Computed values

Compound & Space group & System & Theory & Remark & Result & measured \\
\hline
VSSe & P3m1, no. 156 & - & PET-OMat-S (machine-learned potential) & doubtful: it includes the strain energy of another functional's geometry & enthalpy of formation -0.76 eV atom⁻¹ & - \\
(11-20)-oriented rhombohedral lithium niobate surface & R3c, no. 161 & slab thickness = 10.3 Å & LDA & - & E_vac − E_CBM 4.20 eV & LiNbO3 (R3c): electron affinity = 1.5 eV \\
ordered Hf0.5Zr0.5Br4 & P2, no. 3 & substitutional S impurity at the Br site (S_Br) (site 2 of 4), on 1 of 32 sublattice sites & PBE+D3(BJ) & - & lattice parameter along the a axis 6.541 Å; b 7.793 Å; unit cell dimension c 6.686 Å; d_avg (doped site to nearest atom) 2.368 Å; relative change in mean atomic volume -0.289 % & - \\
(0 1 0)-oriented GeSi2N4 surface & P21/m, no. 11 & slab thickness = 6.0 Å & GGA-PBE & - & mean nearest-neighbour (NN) spacing 1.698 Å; extent of the slab's atomic coordinates along the surface normal 4.968 Å; shortest interatomic distance d_min 1.617 Å & - \\
PbGe & F-43m, no. 216 & neutral Pb vacancy (V_Pb), supercell size: 32 atoms & vdW-DF-cx & doubtful & D(E) averaged from about 0.4 eV below to about 0.4 eV above EF 0.427 states/eV per atom & - \\
PbNi4Hf4Si3 & P-43m, no. 215 & - & GGA-PBEsol & - & density 10.42 g/cm3; mean nearest-neighbour (NN) spacing 2.492 Å; lattice parameter along the a axis 5.824 Å; avg. distance from Si to its 4 NNs 2.493 Å; avg. distance from Pb to its 4 NNs 2.613 Å & - \\
In3Al2NAs4 & R3m & (010) surface, 8.1 Å film & PBE+D4 & - & valence band maximum below the vacuum level 5.17 eV & - \\
WSSe & - & neutral W vacancy (V_W) in a sheet, supercell size: 36 atoms & GGA-PBEsol & doubtful & E_vac − E_CBM 4.76 eV & - \\
Mo2TeSSe2 & - & sheet & LDA & - & electron band mass 0.48 mₑ & - \\
ordered TaAs0.5P0.5 & Pc, no. 7 & - & GGA-PBEsol & - & average volume per atom 16.3 A^3/atom & - \\
demicheleite-(Cl) (bismuth sulfochloride) & Pnma, no. 62 & substitutional Ge impurity at the Bi site (Ge_Bi), on 1 of 8 sublattice sites & HSE06@PBE & - & theoretical largest energy gap near the Fermi level 1.153 eV; theoretical energy of the lowest unoccupied state relative to the highest occupied state 1.002 eV; net spin magnetization integrated over the cell 1 μB; largest on-site spin moment 0.162 μB & undoped BiSCl (Pnma): band gap = 1.89 eV (experimental value quoted from Springer Materials) \\
AlB2-type yttrium diboride & - & - & PET-MAD-S 1.6 (machine-learned potential) & - & enthalpy of formation -0.66 eV atom⁻¹ & - \\
aluminum arsenate (AlAsO4) & I-4, no. 82 & - & GGA-PBE & - & average volume per atom 17.0 A^3/atom & AlAsO4 (P3121): volume = 13.66 Å³/atom (diffraction) \\
Mo2S2SeTe & - & substitutional Fe impurity at the Mo site (Fe_Mo) (next to 3 S, 2 Se and 1 Te) in a sheet, x_Fe = 25% & GGA-PBE & - & net spin magnetization integrated over the cell 2 μB; largest on-site spin moment 1.906 μB & - \\
Co & Fm-3m & (001) surface, 5.3 Å film & GGA-PBE & - & surface energy σ 2.56 J m⁻² & Co (Fm-3m): mean surface energy = 2.282 J/m² (high temperature, near melting point) \\
Sn2Cd2GeO8 & P-1, no. 2 & substitutional vanadium impurity at the Sn site, on 1 of 4 sublattice sites & HSE & doubtful & theoretical largest energy gap near the Fermi level 2.629 eV & - \\
LaY3Al4O12 & Im-3m & - & GGA-PBEsol & - & enthalpy of formation -3.33 eV atom⁻¹ & - \\
(1 0 0)-oriented NiCoSi4 surface & P4/nmm, no. 129 & slab thickness = 7.6 Å & GGA-PBE & - & D(E) averaged from about 0.2 eV below to about 0.2 eV above EF 0.417 states/eV per atom & - \\
scheelite-type hafnium germanate & - & substitutional Sb impurity at the Ge site (Sb_Ge), on 1 of 4 sublattice sites & GGA-PBE & - & lattice parameter along the a axis 4.979 Å; unit cell dimension c 10.61 Å; average distance from the dopant site to its 4 nearest neighbors 2.023 Å; relative change in mean atomic volume 3.904 % & - \\
NiPdIr2Si3Ge & Pm, no. 6 & - & LDA & - & enthalpy of formation -0.57 eV atom⁻¹ & - \\
trigonal selenium & - & neutral interstitial H atom (H_i), supercell size: 27 atoms & PBE+D3(BJ) & doubtful & net spin magnetization integrated over the cell 0.333 μB; largest on-site spin moment 0.026 μB & - \\
NbPSe & C2/m, no. 12 & - & RPBE & - & D(E) averaged from about 0.4 eV below to about 0.4 eV above EF 0.499 states/eV per atom & - \\
chromium(III) fluoride (CrF3) & R-3c, no. 167 & - & GGA-PBEsol & - & largest on-site spin moment 2.364 μB & ordered moment = 3 μB (rhombohedral VF3 type, for Cr, neutron diffraction) \\
InSb & - & (110) film, about 9 Å thick, with As for the outermost Sb & PBEsol+D3(BJ) & - & E_vac − E_CBM 4.10 eV & - \\
(11-20)-oriented Ga3AsSb2 surface & P3m1, no. 156 & slab thickness = 8.6 Å & GGA-PBE & - & surface energy σ 0.43 J m⁻² & - \\
TiHf2S6 & C2/m, no. 12 & - & r2SCAN+D3(BJ) & - & average interlayer spacing 5.813 Å & - \\
(11-20)-oriented AlInMgO4 surface & R3m, no. 160 & slab thickness = 4.9 Å & GGA-PBE & doubtful: it includes the strain energy of another functional's geometry & surface energy σ 1.20 J m⁻² & - \\
NiS & Fm-3m & - & PET-OMat-S (machine-learned potential) & - & average volume per atom 13.2 A^3/atom & NiS (R3m): volume = 14.02 Å³/atom (diffraction) \\
CdSrSbF & P4/nmm, no. 129 & - & PBE+D3(BJ) & doubtful: it includes the strain energy of another functional's geometry & enthalpy of formation -1.79 eV atom⁻¹ & - \\
Sn2SbCl & R-3m & (11-20) surface, 6.7 Å film & WC & - & WF 4.15 eV & - \\
(11-20)-oriented TiSiC2 surface & P3m1, no. 156 & slab thickness = 9.7 Å & HSEsol & - & theoretical direct band gap 1.746 eV & - \\
(10-10)-oriented NiAs-type chromium antimonide surface & - & slab thickness = 7.0 Å & GGA-PBE & - & D(E) averaged from about 0.2 eV below to about 0.2 eV above EF 0.446 states/eV per atom; largest on-site spin moment 3.012 μB & - \\